Compound, Space group, Method, Net magnetic moment [μB per atom], experiment
HfNbFe4, "F-43m, No. 216", LAK, 1.3, -
L10 NiFe, P4/mmm, AM05+SOC, 1.6, "Fe0.5Ni0.5 (alloy, Fm-3m): saturation moment per atom 1.65 μB (magnetisation)"